Simulation summary

Q: What does PBE0@PBE give for W3MoO12 [P4mm] (at 4 GPa)?
A: The calculated VBM–CBM gap is 2.61 eV.

Q: What does DFT (PBEsol) give for CrCoTe2 [P-3m1]?
A: The calculated VBM–CBM gap is 0.00 eV.

Q: What does DFT (PBE) give for GaAlBP3 [C2221] (on the lattice of GaAlBAs3)?
A: The calculated VBM–CBM gap is 1.35 eV.

Q: What does B3LYP give for MoO₆Te [P2₁/m]?
A: The calculated VBM–CBM gap is 1.35 eV.

Q: What does DFT (PBEsol) give for O₃SrTi [Amm2] ((010) biaxial strain, ε = -1%) (remark: doubtful)?
A: The calculated VBM–CBM gap is 1.78 eV.
In the lab, unstrained O3SrTi (Pm-3m) shows a band gap of 3.2 eV (298 K).

Task: estimate the GW (G0W0@PBE) result for Al₂InN₃ [P3m1].
Answer: calculated VBM–CBM gap 2.25 eV

Q: What does PBE+D3(BJ) give for ordered Sn₀.₂Si₀.₈C [R3m] ((10-10) biaxial strain, ε = +1.5%)?
A: The calculated VBM–CBM gap is 0.54 eV.

Task: estimate the DFT (PBEsol) result for BaFe₂S₄ [P6₃22] (ε_[11-20] = -1%, uniaxial).
Answer: calculated VBM–CBM gap 0.42 eV

Q: What does HSE06@PBE give for GeLaO₈SiTa [I-4m2]?
A: The calculated VBM–CBM gap is 5.01 eV.

Q: What does AM05 give for cubic KCdF3 [Pm-3m]?
A: The calculated VBM–CBM gap is 3.10 eV.

Task: estimate the HSE06@PBE result for F₃Li₂Na [P2/m].
Answer: calculated VBM–CBM gap 9.85 eV

Q: What does hybrid DFT (HSE06) give for CdNiO2 [P3m1]?
A: The calculated VBM–CBM gap is 0.00 eV.

Task: estimate the DFT (PBEsol) result for Mg₃PbS₂Se₂ [Cmmm].
Answer: calculated VBM–CBM gap 1.14 eV

Task: estimate the DFT (PBE) result for C₂GeZnZr₄ [P-6m2] (ε_[11-20] = +2.4%, uniaxial).
Answer: calculated VBM–CBM gap 0.00 eV

Task: estimate the DFT (PBEsol) result for ordered Hf₀.₅Zr₀.₅O₂ [P-4m2] (keeping the HfTiO₄ lattice).
Answer: calculated VBM–CBM gap 4.18 eV

Q: What does DFT (LDA) give for Br₂Cl₃F₃ [Cm]?
A: The calculated VBM–CBM gap is 1.54 eV.

Task: estimate the HSE06@PBE result for ordered Ga₀.₇₅Al₀.₂₅N [Cm].
Answer: calculated VBM–CBM gap 3.93 eV
In experiments on Ga0.75Al0.25N (alloy, P63mc), the band gap is 3.95 eV (film, 106 nm, 300 K, spectroscopic ellipsometry).

Q: What does DFT (PBEsol) give for ordered Ge₁.₅Si₁.₅N₄ [R3] (ε_[0001] = -3.6%, uniaxial)?
A: The calculated VBM–CBM gap is 2.96 eV.

Q: What does DFT (r2SCAN) give for ordered NbAs₀.₂₅P₀.₇₅ [C2] (ε_[010] = -3%, uniaxial)?
A: The calculated VBM–CBM gap is 0.00 eV.

Q: What does hybrid DFT (HSE06) give for an ultrathin sheet of HfSe₂?
A: The calculated VBM–CBM gap is 1.18 eV.

Task: estimate the HSE06@PBE result for zinc-blende GaN [F-43m] (+0.75% biaxial strain in the (001) plane).
Answer: calculated VBM–CBM gap 2.65 eV
In the lab, unstrained GaN (zincblende, F-43m) shows a band gap of 3.3 eV (0 K).

Task: estimate the HSE06@PBE result for ordered Ge₂.₅Si₀.₅N₄ [F-43m] (ε_[111] = +4.5%, uniaxial).
Answer: calculated VBM–CBM gap 2.78 eV

Task: estimate the DFT (LDA) result for Ag3Cu3GaSb [R3m].
Answer: calculated VBM–CBM gap 0.00 eV

Q: What does DFT (LDA) give for BiSe₄V [Cmcm]?
A: The calculated VBM–CBM gap is 0.00 eV.